crystal	symmetry	system	method	remark	result	experimental value
CdZn3SeTe3	P3m1	at 1.5 GPa	MACE-MPA-0 (machine-learned potential)	-	V/N 29.1 Å³ per atom	-
Sr4MgTi3O10	I4/mmm	-	PBEsol	-	density of states within about 0.4 eV of the Fermi energy 0.270 states/eV per atom; spin polarisation of the electronic states near the Fermi level 14.66 %; maximum site-projected spin moment 0.447 μ_B; energy relative to the Cm phase 97.56 meV per atom	-
KMnVO4	Pnma	-	r²SCAN	-	maximum site-projected spin moment 4.520 μ_B	-
Na2PtH4	I4/mmm	-	PBEsol	-	unit-cell parameter a 5.189 Å; c-axis length 6.646 Å; density 4.548 g/cc; ⟨dNN⟩ 1.887 Å; shortest bond length from Pt to its first coordination sphere 1.650 Å; longest Pt bond length in the first coordination shell 1.650 Å	a = 5.274, c = 6.788 Å (powder diffraction)
B2 MgRh	-	-	r²SCAN	doubtful	density of states within about 0.2 eV of the Fermi energy 0.485 states/eV per atom	-
NbGe2	I4/mmm	-	PBE+SOC	-	calculated electronic band gap 0.00 eV	NbGe2 (CrSi2 type, P6222): band gap = 0 eV (metallic, no gap)
Sn2GePb	P3m1	-3% uniaxial strain along [0001]	PBEsol	doubtful	strain energy per atom 6.761 meV per atom	-
Mg5Zn2O7	C2/m	+4.5% uniaxial strain along [010], other dimensions held	r2SCAN+D4	-	electron band mass 0.32 m0	-
Al2NP	P-4m2	Pm order with 67% unlike pairs	PBEsol	-	density 2.785 g/cc; ⟨dNN⟩ 2.057 Å	-
Ge2Si4C	Cm	-2% biaxial strain in the (010) plane	PET-OMAD-S (machine-learned potential)	-	strain energy per atom 9.161 meV per atom; ⟨σ∥⟩ (tension positive) -4.305 GPa	-
Fe2W	P63/mmc	+2.4% shear strain between [0001] and [1-100]	PBEsol	doubtful	⟨dNN⟩ 2.413 Å; shortest bond length from W to its first coordination sphere 2.672 Å; longest W bond length in the first coordination shell 2.891 Å	-
Ba3Zr2Te7	I4/mmm	-	PBE	-	ΔEf -1.24 eV per atom	-
ordered Zr0.25Ti0.75Se2	P-4m2	-1% biaxial strain in the (100) plane	MACE-MPA-0 (machine-learned potential)	-	V/N 24.4 Å³ per atom	-
InAl5N6	Cm	-1.5% uniaxial strain along [100], other dimensions held	PBEsol	-	electron band mass 0.29 m0	-
SnSeTe	P3m1	-	PBE+D3(BJ)	-	V/N 27.1 Å³ per atom	-
Mn6ZnGeC2	P4/mmm	-	LAK	-	magnetic moment per atom 1.56 μ_B/atom	-